Formula, Space group, System, Theory, Remark, Result, experiment
triclinic NaFeSO₄F, #2, -, mBEEF, -, maximum spin magnetic moment on a single atom 3.688 μB, -
trigonal Li₂NiO₂, #164, "(0001) slab, 14.8 Å film", HSE12s, -, maximum spin magnetic moment on a single atom 1.754 μB, -
anti-ThCr2Si2-type Gd₂BiO₂, -, -, HSE06, -, maximum spin magnetic moment on a single atom 6.930 μB, -
triclinic Cu₃Nb₂O₈, #2, -, r2SCAN+rVV10, not the ground state, maximum spin magnetic moment on a single atom 0.684 μB, "ordered moment 0.69 μB (triclinic, polar helicoidal magnetic phase, powder, for Cu, 1.6 K)"
double perovskite La₂FeCoO₆, #148, -, PBEsol+SOC, -, maximum spin magnetic moment on a single atom 3.560 μB; largest single-atom μ_orb (magnitude) 0.053 μB, -
Rb3KZn2Ge2, Pm, "neutral Ge vacancy (site 2 of 2), 32-atom cell", r²SCAN, -, maximum spin magnetic moment on a single atom 0.039 μB, -
monoclinic FeNbO₄, #13, -, r²SCAN, -, maximum spin magnetic moment on a single atom 4.127 μB, -
FeNbF6, Fm-3m, "V substituting for Nb, 1 in 4", r²SCAN, -, maximum spin magnetic moment on a single atom 3.697 μB, -
tetragonal WV₂O₆, #136, "(100) slab, 7.0 Å film", HSE06, "doubtful: the run may have ended in a false, metastable or unconverged electronic or spin state", maximum spin magnetic moment on a single atom 1.593 μB, -
trigonal CoPbO₆At, #149, "(11-20) slab, 7.8 Å film", GGA-PBEsol, doubtful: the cell isn't fully relaxed, maximum spin magnetic moment on a single atom 1.163 μB, -
trigonal Mg₃MnN₃, #147, -, LDA, -, maximum spin magnetic moment on a single atom 1.854 μB, -
trigonal NiRe₂O₈, #164, "2D sheet, 2 layers", LAK, -, maximum spin magnetic moment on a single atom 1.728 μB, -